{"formula": "SrCrAs₂", "sg": "No. 11", "xc": "GGA-PBE", "net spin moment [μ_B/atom]": 0.00}
{"formula": "Tl₃PS₄", "sg": "No. 12", "xc": "r2SCAN+rVV10", "mean atomic volume [Å³/atom]": 25.8, "observed": "Tl3PS4 (Pnma): volume = 26.53 Å³/atom (diffraction)"}
{"formula": "Ag2FeCl4", "sg": "Cmmm", "xc": "r2SCAN+rVV10", "mass per unit volume [g/cm3]": 4.32, "E_hull (compound itself excluded from the hull) [meV/atom]": 28, "cohesion energy [eV per atom]": 3.21}
{"formula": "Tl₂GeTeO₆", "sg": "No. 163", "case": "no spin", "xc": "r2SCAN+rVV10", "formation energy [eV per atom]": -1.33}
{"formula": "Be2PtS3", "sg": "P42/mmc", "xc": "HSE", "calculated minimum direct band gap [eV]": 2.64}
{"formula": "Cs₃NiO₂(O₂)₂", "sg": "No. 15", "xc": "r2SCAN+U", "mass per unit volume [g/cm3]": 3.92, "E_hull (compound itself excluded from the hull) [meV/atom]": 25}
{"formula": "Tb₃MgRu₂", "sg": "No. 123", "xc": "r²SCAN", "remark": "4f moments left out", "net spin moment [μ_B/atom]": 0.00}
{"formula": "Cu₂PdBr₆", "sg": "No. 147", "xc": "r²SCAN", "mean atomic volume [Å³/atom]": 27.2}
{"formula": "KMnS₂", "sg": "No. 122", "xc": "GGA-PBE", "mean atomic volume [Å³/atom]": 24.3}
{"formula": "UGeP", "sg": "No. 129", "xc": "r²SCAN", "remark": "the crystal is unstable", "negative of the reaction energy with ice [eV per molecule]": 3.57}
{"formula": "Hf2Mo2I5Cl9", "sg": "P1", "xc": "r2SCAN+U", "maximum on-site magnetic moment [μ_B]": 2.15, "Js [T]": 0.00, "energy advantage of parallel spin alignment over the best alternative arrangement [meV per magnetic atom]": -107.6}
{"formula": "LiReO2F4", "sg": "P-421m", "xc": "HSE", "calculated VBM–CBM gap [eV]": 5.01}
{"formula": "Na₄NiO₄", "sg": "No. 2", "xc": "r²SCAN", "E_hull (compound itself excluded from the hull) [meV/atom]": 32, "cohesion energy [eV per atom]": 3.60}
{"formula": "LiIn₂AlF₆", "sg": "No. 225", "xc": "HSE", "calculated minimum direct band gap [eV]": 3.92}
{"formula": "KLi₂NbO₄", "sg": "No. 152", "xc": "r2SCANh", "mean atomic volume [Å³/atom]": 13.4}
{"formula": "Na2MgCo3O8", "sg": "C2/m", "xc": "r2SCAN+U", "remark": "the magnetic order is undecided", "maximum on-site magnetic moment [μ_B]": 1.01, "Js [T]": 0.08, "energy advantage of parallel spin alignment over the best alternative arrangement [meV per magnetic atom]": -1}